Calculated properties

| Compound | Space group | System | Functional | Remark | Result | measured |
|---|---|---|---|---|---|---|
| TiPdGe | P-62m | +3.6% biaxial strain in the (0001) plane | rev-vdW-DF2 | without LO-TO splitting | highest-frequency Γ mode without LO–TO splitting 249 cm-1 | - |
| PbFeMn₂ | No. 123 | - | DFT (PBEsol) | - | avg. Fermi velocity vF 1.814 10⁵ m/s; electron spin polarization in an energy window around EF -26.49 %; Hill shear modulus 58.37 GPa; aggregate Young's modulus Y (VRH) 147.3 GPa; elastic stiffness coefficient c11 149.3 GPa; elastic stiffness coefficient c12 46.97 GPa | - |
| ScF₃ (scandium fluoride) | No. 221 | - | vdW-DF-cx | - | volume per atom 16.4 Å³ per atom | volume 16.15 Å³/atom (300 K, diffraction) |
| A15 V3Au | Pm-3n | -1.6% biaxial strain in the (110) plane | HSE06 hybrid DFT | - | lowest Γ-point phonon frequency excluding acoustic modes (imaginary reported as negative) 89.52 cm-1 | - |
| CdMgS₂ | No. 160 | +1% uniaxial strain parallel to [0001] | B1WC | - | calculated minimum direct band gap 2.820 eV | - |
| Pt₂CoMo | No. 63 | - | HISS | doubtful | ΔE_mix vs. P63/mmc MoCo₃ and P63/mmc MoPt₃ -267.1 meV atom⁻¹ | - |
| Ga2Al3As5 | I-4m2 | - | HSE06 hybrid DFT | - | volume per atom 22.9 Å³ per atom | - |
| Ca3BeN2O | P4/mmm | - | r2SCAN meta-GGA | - | ΔHf -1.73 eV/atom | - |